First-principles data

DFT (LDA) gives monoclinic MgCaCl4 (space group P2/m) (remark: doubtful: it includes the strain energy of another functional's geometry) a total energy with respect to the P-3m1-ordered phase of -12.35 meV atom⁻¹.

DFT (PBE) gives trigonal MoNbN2 (space group P-3m1) (uniaxial strain ∥ [0001]: -2%) a mean lateral strain ε_lat of 0.521 %.

r2SCAN+rVV10 predicts that rhombohedral ordered W0.5Mo0.5SSe (space group R3m) (remark: doubtful: it includes the strain energy of another functional's geometry) has a ΔH_f of -0.83 eV/atom.

DFT (PBEsol) predicts that orthorhombic NiHfGeSi (space group Pmn2_1) has a density of states within about 0.2 eV of the Fermi energy of 0.319 states/eV per atom.

DFT (PBE) predicts that rhombohedral WGa3In3O12 (space group R3) ((0001)-plane biaxial strain: +1%) has a volume of 11.9 Å³ per atom.

LAK predicts that tetragonal NiCo2RuSi8 (space group P4/mmm) (pressure: 4 GPa) has a density of states within about 0.4 eV of the Fermi energy of 0.297 states/eV per atom.

PBE+D3(BJ) predicts that trigonal ZrPCl (space group P3m1) (+2.4% (0001) biaxial strain, out-of-plane dimension fixed) has an average nearest-neighbor distance of 2.591 Å, a shortest center-to-vertex distance in the Cl coordination polyhedron of 2.737 Å and a maximum first-shell Cl–neighbour separation r_max of 2.737 Å.

MACE-MPA-0 (machine-learned potential) gives Zn3S2Se (space group Imm2) (-2% biaxial strain in the (010) plane) a volume of 20.8 Å³ per atom.

optB88-vdW gives HfZrSe3Te (space group P3m1) a density of states within about 0.2 eV of the Fermi energy of 0.173 states/eV per atom.

DFT (PBEsol) gives stannite-type GaZn2CuS4 (uniaxial strain ∥ [001]: +1%) a lattice parameter along the a axis of 5.298 Å, a c of 10.70 Å, a ρ_calc of 4.336 g/cm^3, an average nearest-neighbor distance of 2.289 Å, a shortest center-to-vertex distance in the Ga coordination polyhedron of 2.293 Å and a maximum first-shell Ga–neighbour separation r_max of 2.293 Å. Experimentally, unstrained GaZn2CuS4 (I-42m) has a = 5.363, c = 10.587 Å (299 K, diffraction).

DFT (PBE) gives orthorhombic W2TeO9 (space group Cmmm) (pressure: 2.5 GPa) a calculated band gap of 0.63 eV.

DFT (PBE) gives tetragonal Ca6PSbCl6 (space group P4/mmm) an elastic-constant Debye temperature T_D of 329.2 K.

DFT (PBEsol) predicts that Mn3Fe8Co (space group R32) has a ΔH_f of -0.03 eV/atom.

DFT (r2SCAN) gives orthorhombic Ni6OF11 (space group Amm2) a largest on-site spin moment of 1.810 Bohr magnetons.

DFT (PBE) gives monoclinic Al4GaBN6 (space group Cm) (pressure: 6 GPa) a hole effective mass (harmonic mean over directions) of 0.819 m₀.

DFT (PBEsol) predicts that Pb2HfTiO6 (space group Pmm2) has a ΔH_f of -2.51 eV/atom.

DFT (PBE) predicts that tetragonal Ta2EuO6 (space group P4/mmm) ((001)-plane biaxial strain: -0.8%) has a volume of 13.8 Å³ per atom. Experiment gives unstrained Ta2EuO6 (Pmmm) a volume of 13.02 Å³/atom (diffraction).

DFT (PBEsol) gives tetragonal lead(II) titanate (space group P4mm) ((001)-plane biaxial strain: +2.4%) a lattice parameter along the a axis of 3.968 Å, an average nearest-neighbor distance of 2.023 Å and a shortest center-to-vertex distance in the Pb coordination polyhedron of 2.536 Å. Experimentally, unstrained PbTiO3 (tetragonal perovskite (E2_1), P4mm) has a = 3.9, c = 4.14 Å.

DFT (PBEsol) predicts that trigonal Cd4Hg2Se3Te3 (space group P3m1) (remark: without LO-TO splitting) has a top zone-centre optical mode of 189 cm-1.

DFT (PBEsol) gives cubic strontium boride (space group Pm-3m) a volume of 10.4 Å³ per atom.

PBE+D3(BJ) gives monoclinic indium(II) sulfide (space group C2/m) ((010)-plane biaxial strain: +2%) a lattice parameter along the a axis of 11.90 Å, a lattice parameter b of 3.920 Å, a c of 4.328 Å, a ρ_calc of 5.172 g/cm^3, an average nearest-neighbor distance of 2.580 Å and a shortest center-to-vertex distance in the In coordination polyhedron of 2.580 Å. In the lab, unstrained InS (Pnnm) shows a density of 5.18 g/cm³.

DFT (PBEsol) predicts that rhombohedral ordered CdSe0.5Te0.5 (space group R-3m) has a volume of 24.7 Å³ per atom.

DFT (PBEsol) gives rhombohedral ordered MgS0.25Se0.25Te0.5 (space group R3m) a ΔH_f of -1.02 eV/atom.

DFT (PBE) gives Li6SiWTe8 (space group P-42m) (-1.6% biaxial strain in the (001) plane) a calculated band gap of 0.00 eV.